DFT results

PET-MAD-S 1.6 (machine-learned potential) run on rhombohedral ScCuO₂, uniaxial [0001] strain of -2.4% finished: mean lattice thermal conductivity at 300 K = 20.22 W/(m K), lattice thermal conductivity across the c axis at 300 K = 17.89 W/(m K), lattice thermal conductivity along the c axis at 300 K = 24.88 W/(m K), mean lattice thermal conductivity at 300 K with a single isotope of each element = 20.64 W/(m K)
PET-MAD-S 1.6 (machine-learned potential) run on MgHgTe₂ in P3m1, at p = 2 GPa finished: mean lattice thermal conductivity at 300 K = 1.583 W/(m K), lattice thermal conductivity across the c axis at 300 K = 1.764 W/(m K), lattice thermal conductivity along the c axis at 300 K = 1.219 W/(m K), mean lattice thermal conductivity at 300 K with a single isotope of each element = 1.592 W/(m K)
PET-MAD-S 1.6 (machine-learned potential) run on LaN in F4̄3m finished: mean lattice thermal conductivity at 300 K = 54.91 W/(m K), mean lattice thermal conductivity at 300 K with a single isotope of each element = 54.92 W/(m K)
PET-OMAD-S (machine-learned potential) run on wurtzite GaAs, biaxially strained by -1.5% in the (112̄0) plane finished: mean lattice thermal conductivity at 300 K = 28.45 W/(m K), lattice thermal conductivity across the c axis at 300 K = 28.37 W/(m K), lattice thermal conductivity along the c axis at 300 K = 28.62 W/(m K), mean lattice thermal conductivity at 300 K with a single isotope of each element = 28.90 W/(m K); vs observed: unstrained GaAs (F-43m): thermal conductivity = 0.46 W/(cm K) (300 K), thermal conductivity = 0.455 W/(cm K), thermal conductivity = 0.46 W/(cm K) (high resistivity)
PET-OMAD-S (machine-learned potential) run on Mg₂ZnO₃ in P6̄m2 finished: mean lattice thermal conductivity at 300 K = 22.23 W/(m K), lattice thermal conductivity across the c axis at 300 K = 18.52 W/(m K), lattice thermal conductivity along the c axis at 300 K = 29.66 W/(m K), mean lattice thermal conductivity at 300 K with a single isotope of each element = 23.00 W/(m K)
DFT-r2SCAN run on AlSb in F4̄3m finished: mean lattice thermal conductivity at 300 K = 62.56 W/(m K), mean lattice thermal conductivity at 300 K with a single isotope of each element = 66.14 W/(m K); vs observed: thermal conductivity = 0.6 W/(cm K), or 60 W/(m K) (298 K, lattice part)
PET-OMat-S+D3(BJ) (machine-learned potential) run on RuAsTe in P2₁/c finished: mean lattice thermal conductivity at 300 K = 23.38 W/(m K), mean lattice thermal conductivity at 300 K with a single isotope of each element = 25.21 W/(m K)
PET-OMat-S (machine-learned potential) run on rock-salt BaO, at p = 2 GPa finished: mean lattice thermal conductivity at 300 K = 4.210 W/(m K), mean lattice thermal conductivity at 300 K with a single isotope of each element = 4.218 W/(m K); vs observed: BaO (Fm-3m) at ambient pressure: thermal conductivity = 3 W/(m K) (300 K, experimental value quoted from Landolt-Börnstein)
PET-MAD-S 1.6 (machine-learned potential) run on CdZn3Te4 in P3m1 finished: mean lattice thermal conductivity at 300 K = 7.303 W/(m K), lattice thermal conductivity across the c axis at 300 K = 8.307 W/(m K), lattice thermal conductivity along the c axis at 300 K = 5.296 W/(m K), mean lattice thermal conductivity at 300 K with a single isotope of each element = 7.517 W/(m K)
DFT-r2SCAN run on CdHg₃Te₄ in R3m (remark: doubtful) finished: mean lattice thermal conductivity at 300 K = 1.022 W/(m K), lattice thermal conductivity along the c axis at 300 K = 0.796 W/(m K), mean lattice thermal conductivity at 300 K with a single isotope of each element = 1.026 W/(m K)
PET-OMAD-S (machine-learned potential) run on delafossite InCuO2 in R-3m finished: mean lattice thermal conductivity at 300 K = 17.08 W/(m K), lattice thermal conductivity across the c axis at 300 K = 13.74 W/(m K), lattice thermal conductivity along the c axis at 300 K = 23.76 W/(m K), mean lattice thermal conductivity at 300 K with a single isotope of each element = 17.44 W/(m K)
PET-OMat-S (machine-learned potential) run on chalcopyrite-type ZnSnP₂, uniaxial [110] strain of -1.5% finished: mean lattice thermal conductivity at 300 K = 34.84 W/(m K), lattice thermal conductivity across the c axis at 300 K = 34.03 W/(m K), lattice thermal conductivity along the c axis at 300 K = 36.46 W/(m K), mean lattice thermal conductivity at 300 K with a single isotope of each element = 39.80 W/(m K); vs observed: unstrained ZnSnP2 (I-42d): thermal conductivity = 4.2 W/(m K) (polycrystal, 300 K, flash thermal diffusivity)
DFT-r2SCAN run on elpasolite K₂LiScF₆ finished: mean lattice thermal conductivity at 300 K = 2.186 W/(m K), mean lattice thermal conductivity at 300 K with a single isotope of each element = 2.186 W/(m K)
PET-OMAD-S+D3(BJ) (machine-learned potential) run on Ag₂InGaO₄ in R3̄m, superlattice period 1 + 1 finished: mean lattice thermal conductivity at 300 K = 13.11 W/(m K), lattice thermal conductivity across the c axis at 300 K = 13.09 W/(m K), lattice thermal conductivity along the c axis at 300 K = 13.16 W/(m K), mean lattice thermal conductivity at 300 K with a single isotope of each element = 13.21 W/(m K)
PET-MAD-S 1.6 (machine-learned potential) run on Al6P3AsSb2 in P3m1, +1% uniaxial strain along [0001] finished: mean lattice thermal conductivity at 300 K = 25.23 W/(m K), lattice thermal conductivity across the c axis at 300 K = 32.09 W/(m K), lattice thermal conductivity along the c axis at 300 K = 11.51 W/(m K), mean lattice thermal conductivity at 300 K with a single isotope of each element = 25.43 W/(m K)
PET-OMat-S+D3(BJ) (machine-learned potential) run on ScSbO₄ in Cmmm, uniaxial [010] strain of +0.8% finished: mean lattice thermal conductivity at 300 K = 27.63 W/(m K), mean lattice thermal conductivity at 300 K with a single isotope of each element = 27.78 W/(m K)
DFT-r2SCAN run on ZnCd₃S₄ in P6₃mc finished: mean lattice thermal conductivity at 300 K = 9.619 W/(m K), lattice thermal conductivity across the c axis at 300 K = 9.137 W/(m K), lattice thermal conductivity along the c axis at 300 K = 10.58 W/(m K), mean lattice thermal conductivity at 300 K with a single isotope of each element = 10.08 W/(m K)
DFT-r2SCAN run on Hf₃ZrO₈ in I4̄2m finished: mean lattice thermal conductivity at 300 K = 3.360 W/(m K), lattice thermal conductivity across the c axis at 300 K = 3.517 W/(m K), lattice thermal conductivity along the c axis at 300 K = 3.046 W/(m K), mean lattice thermal conductivity at 300 K with a single isotope of each element = 3.363 W/(m K)
DFT-PBEsol run on CuAu-ordered Ga₂AsP, superlattice period 1 + 1 finished: mean lattice thermal conductivity at 300 K = 39.35 W/(m K), lattice thermal conductivity across the c axis at 300 K = 40.65 W/(m K), lattice thermal conductivity along the c axis at 300 K = 36.77 W/(m K), mean lattice thermal conductivity at 300 K with a single isotope of each element = 40.30 W/(m K); vs observed: GaP0.5As0.5 (alloy, F-43m): thermal conductivity = 0.14 W/(cm K) (polycrystal, 273 K, Te-, Se- or Si-doped, n = 2-4e18 cm-3)
PET-MAD-S 1.6 (machine-learned potential) run on BeTe in F4̄3m, uniaxial [001] strain of -0.5% finished: mean lattice thermal conductivity at 300 K = 75.77 W/(m K), lattice thermal conductivity across the c axis at 300 K = 75.97 W/(m K), lattice thermal conductivity along the c axis at 300 K = 75.38 W/(m K), mean lattice thermal conductivity at 300 K with a single isotope of each element = 127.6 W/(m K)
DFT-r2SCAN run on LiGeNO in R3m finished: mean lattice thermal conductivity at 300 K = 72.45 W/(m K), lattice thermal conductivity across the c axis at 300 K = 98.46 W/(m K), lattice thermal conductivity along the c axis at 300 K = 20.44 W/(m K), mean lattice thermal conductivity at 300 K with a single isotope of each element = 81.83 W/(m K)
DFT-r2SCAN run on Mg₂CdZnO₄ in P4̄m2, at p = 4 GPa finished: mean lattice thermal conductivity at 300 K = 22.19 W/(m K), lattice thermal conductivity across the c axis at 300 K = 28.50 W/(m K), lattice thermal conductivity along the c axis at 300 K = 9.575 W/(m K), mean lattice thermal conductivity at 300 K with a single isotope of each element = 23.59 W/(m K)
PET-OMat-S (machine-learned potential) run on GaPO4 in I-4 finished: mean lattice thermal conductivity at 300 K = 9.025 W/(m K), lattice thermal conductivity across the c axis at 300 K = 9.687 W/(m K), lattice thermal conductivity along the c axis at 300 K = 7.702 W/(m K), mean lattice thermal conductivity at 300 K with a single isotope of each element = 9.055 W/(m K)
PET-OMat-S (machine-learned potential) run on Sn₃HfO₈ in C2/m finished: mean lattice thermal conductivity at 300 K = 19.68 W/(m K), mean lattice thermal conductivity at 300 K with a single isotope of each element = 20.19 W/(m K)
DFT-r2SCAN run on Ag₂CdSnS₂Se₂ in Fmm2 (remark: doubtful: two programs disagree under PBEsol) finished: mean lattice thermal conductivity at 300 K = 0.806 W/(m K), mean lattice thermal conductivity at 300 K with a single isotope of each element = 0.809 W/(m K)
r²SCAN+D3(BJ) run on β-GaS, uniaxial [0001] strain of +1.5% finished: mean lattice thermal conductivity at 300 K = 27.59 W/(m K), lattice thermal conductivity across the c axis at 300 K = 40.73 W/(m K), lattice thermal conductivity along the c axis at 300 K = 1.321 W/(m K), mean lattice thermal conductivity at 300 K with a single isotope of each element = 29.82 W/(m K); vs observed: unstrained GaS (P63/mmc): thermal conductivity = 10 W/(m K) (single crystal, in the basal plane, 295 K, steady-state heat flow)
PET-OMat-S (machine-learned potential) run on HfSnO₄ in C2/m finished: mean lattice thermal conductivity at 300 K = 13.35 W/(m K), mean lattice thermal conductivity at 300 K with a single isotope of each element = 13.47 W/(m K)
DFT-r2SCAN run on Mg₂TeSe in Pmc2₁ finished: mean lattice thermal conductivity at 300 K = 11.03 W/(m K), mean lattice thermal conductivity at 300 K with a single isotope of each element = 11.69 W/(m K)
PET-OMAD-S (machine-learned potential) run on Cd4STe3 in Amm2 finished: mean lattice thermal conductivity at 300 K = 3.106 W/(m K), mean lattice thermal conductivity at 300 K with a single isotope of each element = 3.144 W/(m K)
DFT-PBEsol run on zinc-blende HgSe in F4̄3m finished: mean lattice thermal conductivity at 300 K = 1.591 W/(m K), mean lattice thermal conductivity at 300 K with a single isotope of each element = 1.596 W/(m K); vs observed: thermal conductivity = 0.01 W/(cm K) (300 K, lattice part)
PET-OMAD-S (machine-learned potential) run on tetragonal TlInTe₂ in I4/mcm, at p = 4.5 GPa finished: mean lattice thermal conductivity at 300 K = 1.169 W/(m K), lattice thermal conductivity across the c axis at 300 K = 0.992 W/(m K), lattice thermal conductivity along the c axis at 300 K = 1.522 W/(m K), mean lattice thermal conductivity at 300 K with a single isotope of each element = 1.173 W/(m K); vs observed: TlInTe2 (I4/mcm) at ambient pressure: thermal conductivity = 0.5 W/(m K) (295 K); TlInTe2 (TlSe type, I4/mcm) at ambient pressure: thermal conductivity = 0.5 W/(m K)
PET-OMat-S (machine-learned potential) run on BaCa₂Mg₆Sb₆ in P3̄1m finished: mean lattice thermal conductivity at 300 K = 2.724 W/(m K), lattice thermal conductivity across the c axis at 300 K = 2.816 W/(m K), lattice thermal conductivity along the c axis at 300 K = 2.540 W/(m K), mean lattice thermal conductivity at 300 K with a single isotope of each element = 2.744 W/(m K)